| crystal | space group | method | remark | result | experiment |
|---|---|---|---|---|---|
| orthorhombic PdGe | Pmma, No. 51 | DFT (PBE) | - | volume 18.2 Å^3/atom | PdGe (Pnma): volume 15.75 Å³/atom (diffraction) |
| MgCdTe2 | R3m | HSE06@PBE | - | computed energy band gap 2.10 eV | - |
| tetragonal ThOs2Ge2 | I4/mmm, No. 139 | r2SCAN+rVV10 | - | computed energy band gap 0.00 eV | - |
| Ba2BiTaO6 | R-3 | revPBE | doubtful: it includes the strain energy of another functional's geometry | total energy with respect to the C2/m structure 0.37 meV atom⁻¹ | - |